## GeBi4Te7 [P-3m1]
LDA results
computed energy gap: 0.47 eV
measured: band gap 0.21 eV (powder, temperature dependence of resistivity in the intrinsic region)

## Ta2O5 [Cmmm], +1.2% shear strain between [100] and [010]
GGA-PBEsol results
remark: without LO-TO splitting
highest optical phonon frequency at Γ: 855 1/cm

## rhombohedral MgZn$_4$Se$_2$Te$_3$ [R3m, #160]
OFR2 results
V/N: 26.5 A^3/atom

## monoclinic Li$_2$LaScTe$_4$ [P2/m, #10]
DD-RSH-CAM results
computed energy gap: 1.65 eV

## Zn5SeTe4 [R3m]
GGA-PBEsol results
computed minimum direct band gap: 0.681 eV

## orthorhombic TiV$_2$Ga$_3$ [Cmmm, #65], uniaxially strained by -2.4% along [010]
HSE results
N(E) within ~0.2 eV of E$_F$: 0.307 states/eV per atom
strain energy per atom: 3.154 meV per atom
axial stress under uniaxial loading (tensile positive): -2.882 GPa

## TiRu2RhAl2 [Cmmm]
GGA-PBEsol results
remark: without LO-TO splitting
highest optical phonon frequency at Γ: 351 1/cm

## rhombohedral SrYAlGa$_3$ [R3m, #160]
GGA-PBEsol results
formation energy from the elements: -0.48 eV/atom

## cubic Rh$_3$Ir [Pm$\bar{3}$m, #221], uniaxially strained by +1.5% along [001]
PET-OMat-S (machine-learned potential) results
lowest zone-centre optic mode frequency (negative when imaginary): 138.2 1/cm

## zinc-blende InSb [F-43m], +3.6% uniaxial strain along [110]
r²SCAN results
density: 5.488 g cm⁻³
nearest-neighbor distance averaged over all atoms: 2.841 Å
min. In–1NN distance: 2.841 Å
maximum first-shell bond length around indium: 2.870 Å
average lateral strain: -0.966 %
measured: unstrained InSb (F-43m): density 5.78 g/cm³ (300 K)

## orthorhombic CSe [Pnma, #62]
r2SCAN+D3(BJ) results
remark: doubtful
V/N: 27.2 A^3/atom

## rhombohedral CaPbSe$_2$ [R$\bar{3}$m, #166]
r²SCAN results
formation energy from the elements: -1.48 eV/atom

## rhombohedral HgGeF$_6$ [R$\bar{3}$, #148]
r²SCAN results
remark: without LO-TO splitting
highest optical phonon frequency at Γ: 633 1/cm

## rhombohedral NaAg$_2$ScCl$_6$ [R$\bar{3}$, #148], [1$\bar{1}$00] axis strained by +2%, remaining dimensions unchanged
GGA-PBEsol results
remark: without LO-TO splitting
highest optical phonon frequency at Γ: 276 1/cm

## orthorhombic Fe$_2$Zn$_2$OSe$_3$ [C222, #21]
HSE results
formation energy from the elements: -0.83 eV/atom

## Cu2Al2SeSTe2 [C2], +3% uniaxial strain along [010], other dimensions held
GGA-PBEsol results
remark: doubtful
ε(0): 11.4